Simulation summary

Compound  Symmetry  System  Method  Remark  Mean atomic volume [Å³/atom]  experiment
Fe1 Ru3 Si4  Im-3m  -  LDA  -  11.7  -
Pd1 S4 Sn1  C2/m  -  rVV10  doubtful: it relaxed to a cell whose proportions differ from the given one's by over 8%  21.3  -
Cu2 Ta3  I4/mmm  -  SevenNet-0 (machine-learned potential)  -  16.0  -
ordered Mg0.5Zn0.5O  P-4m2  +2% biaxial strain in the (001) plane  PBEsol  -  11.9  -
h-magnesium oxide  P6_3/mmc  at 4 GPa  PET-OMat-S (machine-learned potential)  -  11.1  MgO (Fm-3m) at ambient pressure: volume = 9.34 Å³/atom (diffraction)
Pd3 Pt2  I4/mmm  +1% biaxial strain in the (110) plane  r2SCAN-L  -  15.5  -
Al3 In1 N3 Sb1  P3m1  -  vdW-DF3-opt1  -  15.8  -
Cd2 Ge1 P4 Sn1  I-4  +2.4% biaxial strain in the (100) plane  LDA  -  23.4  -
Co4 Nb1 Si4 Ta3  P-43m  -  GAM  -  14.4  -
Nb2 S2 Se4 Ta1  P3m1  -  vdW-DF3-opt1  -  20.5  -
Ge1 La1 Zn1  P-6m2  -  r2SCAN  -  23.2  -
Se8 Sn3 Ti1  P2/m  +2.4% uniaxial strain along [100]  r2SCAN+D3(BJ)  -  25.5  -
La1 Pd1 Pt2 Si2  P-3m1  -  r2SCAN  -  18.1  -
chalcopyrite cadmium tin arsenide  -  +2% uniaxial strain along [110]  PBEsol  -  28.2  -
F6 In1 Ni1  R-3  +3% uniaxial strain along [0001]  PET-OMat-S (machine-learned potential)  -  13.6  -
Ca1 Pd1 Zn6  P4/mmm  -  r2SCAN  -  18.0  -
CaAgAs  P63mc  -  PBEsol  -  21.3  CaAgAs (P-62m): volume = 21.32 Å³/atom (diffraction)
Cd1 Mg1 Mn4 Te6  P3m1  -  PBEsol  not the ground state  31.5  -
Ge1 Li2 Pb1 S1 Se3  Cm  -  PET-OMat-S (machine-learned potential)  -  24.2  -
In4GaP3Sb2  R3m  -0.8% biaxial strain in the (11-20) plane  PET-OMAD-S (machine-learned potential)  -  27.5  -
wolframite-type InVO4  P2/c  +3% biaxial strain in the (001) plane  BEEF-vdW  -  12.0  unstrained InVO4 (Cmcm): volume = 13.53 Å³/atom (diffraction)
SrCa2Zn2  Cmmm  -  HSE06  -  33.0  -
Ca6 S8 Zr1  Fm-3m  -  AM05  -  23.6  -
Ag3 Mo1 Ru3 W1  Amm2  -  TM  -  15.1  -